Simulation summary

TiW2NiSi4 (space group Pm) / HSE / formation enthalpy -0.20 eV per atom
Zn3InBiSe6 (space group R3), fixed Zn3TlInSe6 cell / DFT-LDA / calculated minimum direct band gap 1.372 eV
LaRuSbO6 (space group P312) / CHGNet 0.3.0 (machine-learned potential) / lowest Γ-point phonon frequency excluding acoustic modes (imaginary reported as negative) 88.80 1/cm
YAlCl6 (space group C2), +1% isotropic strain within the (001) plane / B3LYP / calculated Eg 6.19 eV
1T'-tantalum(IV) telluride (space group C2/m), -1.5% isotropic strain within the (100) plane / r2SCAN+D3(BJ) / cell parameter a 14.95 Å / lattice constant b 3.607 Å / unit-cell parameter c 9.301 Å / ρ_calc 9.246 g/cm³ / mean distance to the closest neighbouring atom 2.733 Å / minimum first-shell distance around Ta 2.662 Å [experimental value: TaTe2 (C2/m): a = 14.76, b = 3.63, c = 9.32 Å (X-ray diffraction at room temperature, on the paper's own axes); unstrained TaTe2 (monoclinic, C2/m): density = 9.16 g/cm³]
zirconium(IV) molybdate (space group P-3m1), at 3 gigapascals / HSE / calculated minimum direct band gap 4.509 eV
CoSnNi6 (space group P4/mmm) / r²SCAN / density of electronic states g(E) within roughly 0.4 eV on either side of the Fermi level 0.917 states/eV per atom / spin polarization P close to the Fermi level -57.22 % / largest on-site spin moment 2.123 Bohr magnetons
Mo2S2SeTe, atomically thin sheet, ε_biax = +2.4% in plane / HSE / calculated minimum direct band gap 1.658 eV / E(ε) − E(0) 15.91 meV/atom / mean in-plane 2D stress (positive = tensile) 3.393 N/m